MACE-MPA-0 (machine-learned potential) predicts that InRu6La2Si3 (space group Pmm2, #25) (remark: doubtful: it relaxed to a cell whose proportions differ from the given one's by over 8%) has a bulk elastic modulus of 132 GPa.

LDA gives wurtzite gallium antimonide a bulk elastic modulus of 55 GPa. When GaSb (F-43m) is measured, the bulk modulus is 56.43 GPa.

PET-OMat-S (machine-learned potential) gives HfWCN (space group P3m1) a bulk elastic modulus of 299 GPa.

r2SCAN gives cubic rubidium calcium fluoride a bulk elastic modulus of 56 GPa. Measurements on it find a bulk modulus of 50.33 GPa (cubic perovskite, 298 K, adiabatic, from single-crystal elastic constants, ultrasonic pulse).

PET-OMat-S (machine-learned potential) gives ScNbCo2Bi2 (space group R3m) a bulk elastic modulus of 110 GPa.

PBE predicts that Li3SbS4 (space group P-43m) has a bulk elastic modulus of 10 GPa.

vdW-DF2 predicts that PbTiI6 (space group R3) has a bulk elastic modulus of 17 GPa.

PET-OMAD-S (machine-learned potential) gives ordered Sr0.2Ca0.8S (space group R-3m, #166) a bulk elastic modulus of 59 GPa.

PET-MAD-S 1.6 (machine-learned potential) gives MoW2O9 (space group Cmmm, #65) a bulk elastic modulus of 167 GPa.

r2SCAN predicts that Al2GaAs2Sb (space group P3m1, #156) has a bulk elastic modulus of 65 GPa.

PET-OMat-S (machine-learned potential) predicts that MnCrSi2 (space group Pmn2_1, #31) has a bulk elastic modulus of 163 GPa.

PBEsol predicts that PbHfSr2O6 (space group Fm-3m, #225) (at 5 GPa) has a bulk elastic modulus of 174 GPa.

PBEsol predicts that MgCaTe4 (space group P2_1/c, #14) has a bulk elastic modulus of 37 GPa.

PET-OMat-S (machine-learned potential) gives ordered SnSe0.8Te0.2 (space group C2/m, #12) a bulk elastic modulus of 43 GPa.

PBEsol gives NbBiLi2O6 (space group R-3, #148) a bulk elastic modulus of 127 GPa.

PET-OMat-S (machine-learned potential) predicts that V3In3N8 (space group P-6, #174) has a bulk elastic modulus of 106 GPa.

GFN1-xTB (tight binding) predicts that SiC7 (space group P-43m, #215) has a bulk elastic modulus of 393 GPa.

vdW-DF-cx predicts that BeCdSSe (space group P3m1, #156) (remark: doubtful) has a bulk elastic modulus of 21 GPa.

PBE gives AlInPAs (space group Pmm2, #25) (constrained to the InAlPSb lattice) a bulk elastic modulus of 36 GPa.

PBEsol predicts that L12 FeNi3 (space group Pm-3m, #221) has a bulk elastic modulus of 223 GPa.

MACE-MPA-0 (machine-learned potential) gives SnGe2SiO8 (space group Cmmm) a bulk elastic modulus of 212 GPa.

MACE-MPA-0 (machine-learned potential) gives FeMnSi (space group P6_3/mmc, #194) a bulk elastic modulus of 132 GPa.

r2SCAN+rVV10 predicts that HfSn2GeO8 (space group Pm) has a bulk elastic modulus of 183 GPa.

PBE predicts that TaZrC2 (space group P4/mmm, #123) has a bulk elastic modulus of 278 GPa.

PET-OMat-S (machine-learned potential) predicts that SnPt3Nb3GeSi2 (space group Pm, #6) (remark: doubtful: it relaxed to a cell whose proportions differ from the given one's by over 8%) has a bulk elastic modulus of 140 GPa.

PBE gives CdHgSTe (space group P-4m2, #115) a bulk elastic modulus of 42 GPa.

PET-OMat-S (machine-learned potential) gives MnCr2O4 (space group I41md) (remark: doubtful) a bulk elastic modulus of 163 GPa. Experiment gives MnCr2O4 (Fd-3m) a bulk modulus of 212 GPa (powder, 300 K, synchrotron XRD in helium-loaded diamond-anvil cell).

GFN1-xTB (tight binding) predicts that zirconium diselenide (ZrSe2) (space group Pca2_1, #29) has a bulk elastic modulus of 63 GPa.

PET-OMat-S (machine-learned potential) gives Pd3PtSi4 (space group P4mm, #99) a bulk elastic modulus of 151 GPa.

PBE predicts that copper (Cu) (space group Fm-3m, #225) has a bulk elastic modulus of 139 GPa. Measurements on Cu (Fm-3m) find a bulk modulus of 140 GPa (293 K, soft).

SevenNet-l3i5 (machine-learned potential) predicts that Mn2ZnTe3 (space group P-3m1, #164) (remark: doubtful: it relaxed to a cell whose proportions differ from the given one's by over 8%) has a bulk elastic modulus of 44 GPa.

PET-OMat-S (machine-learned potential) predicts that Al2Zr5C3 (space group R-3m, #166) has a bulk elastic modulus of 130 GPa.